Simulation summary

| crystal | symmetry | system | functional | compression modulus [GPa] | experiment |
|---|---|---|---|---|---|
| vacancy-ordered double perovskite rubidium hexabromopalladate(IV) | - | - | GGA-PBEsol | 14 | - |
| HfSTe | F-43m | - | GGA-PBEsol | 40 | - |
| AsCu₂ | P4/nmm | - | PET-OMAD-S (machine-learned potential) | 116 | - |
| Zr2TaC2N | P-3m1 | - | GGA-PBEsol | 281 | - |
| L10 PtZn | P4/mmm | external pressure of 2.5 GPa | PET-OMAD-S (machine-learned potential) | 200 | - |
| ordered LiI₀.₈₇₅Cl₀.₁₂₅ | Fm3̄m | - | GGA-PBEsol | 24 | - |
| AlGeLiO₄ | I4̄ | - | GGA-PBEsol | 60 | - |
| K3NaF4 | Pm-3m | - | GGA-PBEsol | 36 | - |
| Al₂BInN₄ | P4̄2m | uniaxial strain ∥ [001]: -1% | GGA-PBEsol | 213 | - |
| AgAuLi₂ | Fm3̄m | - | DFT-LDA | 70 | - |
| cubic BaF2 | Fm-3m | - | GGA-PBEsol | 63 | bulk modulus 58.4 GPa (single crystal, 298 K, from single-crystal elastic constants) |
| rock-salt silver monobromide | - | - | GGA-PBE | 39 | bulk modulus 40.6 GPa |
| AsB₂N | P4̄m2 | -1% biaxial strain parallel to (100) | GGA-PBEsol | 219 | - |
| rock-salt vanadium(IV) carbide | - | - | PET-OMAD-S (machine-learned potential) | 284 | - |
| AsW | I4₁md | - | PET-OMAD-S (machine-learned potential) | 212 | - |
| B₆MoTi₂ | R3̄m | - | GGA-PBE | 274 | - |
| half-Heusler FeSbTa | F4̄3m | - | DFT-LDA | 204 | - |
| BaSb2O6 | P-31m | - | GGA-PBEsol | 94 | - |
| Al₂Mo₃Ti₃ | R32 | - | EAM (force field) | 145 | - |
| Cd2STe | P3m1 | - | PET-OMAD-S (machine-learned potential) | 47 | - |
| HfZr2TiN4 | I-4m2 | - | SevenNet-l3i5 (machine-learned potential) | 259 | - |
| BiLi₆Sb | P4/mmm | superlattice period 1 + 1 | GGA-PBEsol | 32 | - |
| ordered Hf₀.₅Ti₀.₅B | P4/mmm | - | GGA-PBEsol | 178 | - |
| AlRhRuTa | P4mm | - | PET-OMat-S (machine-learned potential) | 210 | - |
| Cu₂HfIn | Fm3̄m | - | PET-OMAD-S (machine-learned potential) | 126 | - |
| bcc molybdenum | - | - | DFT-LDA | 292 | bulk modulus 271 GPa |
| hexagonal Y2O2S | P-3m1 | - | GGA-PBEsol | 128 | - |
| scheelite-type BaWO4 | I41/a | - | GGA-PBEsol | 63 | bulk modulus 57 GPa (scheelite, powder x-ray diffraction under pressure) |
| B₂CLi₂Y | I4/mmm | - | r²SCAN | 80 | - |
| W3Ni | Pm-3m | - | EAM (force field) | 155 | - |
| AuCuIn₂ | P3̄m1 | - | PET-MAD-S 1.6 (machine-learned potential) | 77 | - |
| zinc-blende carborundum | - | external pressure of 4 GPa | PET-OMAD-S (machine-learned potential) | 228 | SiC (β, F-43m) at ambient pressure: bulk modulus 220 GPa |